Computed values

* Cu1 Ni1 Sn1 (I4mm), on the lattice of NiCuAl: GGA-PBEsol resistivity times mean free path, ρλ (in the basal plane) 8.252 10⁻¹⁶ Ω m², resistivity times mean free path, ρλ (along c) 12.02 10⁻¹⁶ Ω m²
* β′-MgAg: GGA-PBEsol volume 17.7 Å³ per atom; vs expt.: volume = 18.00 Å³/atom (diffraction)
* L10 PdZn: r2SCAN meta-GGA resistivity from phonons at 300 K (in the basal plane) 5.010 μΩ cm, resistivity from phonons at 300 K (along c) 2.744 μΩ cm, electron-phonon coupling constant λ 0.177, electrons' mean free path at 300 K 30.52 nm
* B1 tantalum carbide: GGA-PBEsol density 14.61 g/cm³, mean distance to the nearest neighbour 2.222 Å, lattice constant a 4.444 Å, mean distance from the Ta site to its 6 nearest neighbours 2.222 Å; vs expt.: density = 14.65 g/cm³ (NaCl type, X-ray), a = 4.455 Å (cubic)
* WC-type zirconium monotelluride, +1.2% uniaxial strain along [0001]: r2SCAN+SOC volume 24.3 Å³ per atom; vs expt.: unstrained ZrTe (P-6m2): volume = 23.63 Å³/atom (diffraction)
* ordered W0.5Mo0.5N (P-6m2): r2SCAN meta-GGA density of states within about 0.2 eV of the Fermi level 0.513 states/eV per atom, mean Fermi velocity 6.367 10⁵ m/s, Drude plasma energy (mean over directions) 7.704 eV, Drude plasma energy (in the basal plane) 7.345 eV, Drude plasma energy (along c) 8.375 eV, resistivity times mean free path, ρλ (mean over directions) 5.597 10⁻¹⁶ Ω m²
* hcp Mg (P63/mmc), at 2 GPa: GGA-PBEsol elastic constant C33 83.80 GPa, elastic constant C44 21.76 GPa, Poisson's ratio (Hill average) 0.283, longitudinal speed of sound in a polycrystal 6.387 km/s, transverse speed of sound in a polycrystal 3.513 km/s, elastic Debye temperature 419.6 K; vs expt.: Mg (P63/mmc) at ambient pressure: longitudinal speed of sound = 5.77 km/s (drawn, annealed), transverse speed of sound = 3081 m/s (polycrystal, 298 K, as-extruded, textured, shear polarised along transverse direction, ultrasonic pulse), Debye temperature = 403 K (calorimetric); Mg (hcp (A3), P63/mmc) at ambient pressure: Poisson's ratio = 0.277; Mg (hexagonal, P63/mmc) at ambient pressure: C33 = 59.4 GPa (single crystal), C44 = 16.8 GPa (single crystal)
* ScInN2 (R3m): GGA-PBE (remark: without LO-TO splitting) highest zone-center phonon 573 cm⁻¹
* Al1 Cu1 (Pmmn): WC density of states within about 0.2 eV of the Fermi level 0.254 states/eV per atom, mean Fermi velocity 7.932 10⁵ m/s
* CaF2-type PtGa2, +1.12% shear strain between [110] and [001]: GGA-PBEsol phonon-limited resistivity at 300 K 11.1 μΩ cm; vs expt.: unstrained PtGa2 (Fm-3m): resistivity = 19.05 μΩ cm (single crystal, 293 K, four-probe)
* B3 N2 P1 (I-4m2), +1% biaxial strain in the (100) plane: AM05 energy relative to the unstrained cell 3.115 meV/atom, mean in-plane stress, positive in tension 6.789 GPa
* D022 NbGa3, on the lattice of NbAl3: GGA-PBEsol mean distance to the nearest neighbour 2.703 Å, mean distance from the Ga site to its 12 nearest neighbours 2.815 Å